DFT results

Crystal, Symmetry, System, Functional, Result, lab value
CaSbO2Cl, Cmcm, -, r2SCAN, density 4.42 g/cm³; energy above competing phases -39 meV/atom; cohesive energy 4.60 eV/atom, -
BaCa2Br6, P21/c, -, r2SCAN+rVV10, volume 34 Å³ per atom, -
LiIrB, Fddd, -, PBE, density 9.26 g/cm³; cohesive energy 5.38 eV/atom; states at Fermi level 0.18 per eV per atom, -
cubic SrMnO3, -, -, r2SCAN, density 5.81 g/cm³; energy above competing phases 38 meV/atom; cohesive energy 5.30 eV/atom, -
TlMgVO4, P63, -, r2SCAN, density 4.72 g/cm³; energy above competing phases 28 meV/atom; cohesive energy 5.20 eV/atom, -
L21 Cu2ZrAl, -, -, PBE, volume 15 Å³ per atom, -
Zr3Ge2Sb4, P4/nmm, non-spin-polarized, r2SCAN, volume 22 Å³ per atom, -
K2MgCrF6, P42/mmc, -, r2SCAN+U, volume 14 Å³ per atom, -
α-NaFeO2-type KBiS2, -, -, HSEsol, volume 26 Å³ per atom, "volume = 27.18 Å³/atom (293 K, diffraction)"
KNbWO6, P41, -, DD-r2SCANH with spin-orbit coupling, theoretical band gap 5.5 eV, -
Sr2Mn2N3, C2/c, -, PBE, volume 18 Å³ per atom, -
SrIF, P4/nmm, -, PBE0, theoretical least direct gap 6.16 eV; density 4.45 g/cm³; energy above competing phases -28 meV/atom, -
NaCaGa4As4, P-3m1, -, r2SCAN, formation energy -0.6 eV per atom, -
MnZnSi2As4, I-4, -, r2SCAN, net magnetic moment 0.0 μB per atom, -
ScFe2H4, I41/a, -, r2SCAN, density 4.87 g/cm³; energy above competing phases 102 meV/atom; cohesive energy 3.48 eV/atom; states at Fermi level 0.23 per eV per atom, -
CrNi2H2, P-3m1, no spin, r2SCAN, formation energy 0.1 eV per atom, -
Cs2AsF5, I4mm, -, HSE06, theoretical band gap 6.2 eV, -
Ni7B2C, Cmc21, -, r2SCAN, volume 9 Å³ per atom, -
Li7Fe2O2Cl8, R-3m, -, r2SCAN+U+rVV10, net magnetic moment 0.0 μB per atom, -
NaCu3Te2, R-3m, -, DD-r2SCANH with spin-orbit coupling, theoretical band gap 0.9 eV, -
MgVO3, P-1, -, r2SCAN+rVV10, largest atomic moment 0.72 μB; magnetisation 0.00 T; lead of parallel spins over the best other order -14 meV per magnetic atom, -
LaSmAl, Pnma, -, r2SCAN, formation energy -0.3 eV per atom, -
Ba2VSeS4, C2/m, -, r2SCAN+rVV10, density 4.06 g/cm³; energy above competing phases 12 meV/atom; cohesive energy 4.74 eV/atom, -
Fe3(PO4)2, P21/c, -, r2SCAN+U, density 3.42 g/cm³; energy above competing phases 38 meV/atom, "Fe3(PO4)2 (sarcopside, P21/c): density = 3.94 g/cm³ (calculated from X-ray cell)"
UZrTa2N4, P-3m1, -, r2SCAN, density 13.16 g/cm³; energy above competing phases 102 meV/atom; cohesive energy 7.25 eV/atom; states at Fermi level 0.36 per eV per atom, -
CuBr, R3m, -, PBE+D3, net magnetic moment 0.0 μB per atom, -
Li2Ti3Al5, P4/mmm, -, r2SCAN, formation energy -0.3 eV per atom, -
TcGaSi, P4/nmm, -, r2SCAN, bulk modulus 202 GPa, -
ScSbTe, P4/nmm, -, "PBEsol, at 300 K with vibrations", volume at 300 K with vibrations by PBEsol 24.83 Å³ per atom, -
Na4MoO5, C2/m, -, r2SCAN+rVV10, volume 14 Å³ per atom, Na4MoO5 (P-1): volume = 12.72 Å³/atom (diffraction)
Rb2TiMoN4, I-4, -, PBE, formation energy -0.7 eV per atom, -
NiAs-type CrSe, -, -, r2SCAN, density 5.65 g/cm³; cohesive energy 3.69 eV/atom; states at Fermi level 0.313 per eV per atom, "density = 6.1 g/cm³ (hexagonal, 298 K)"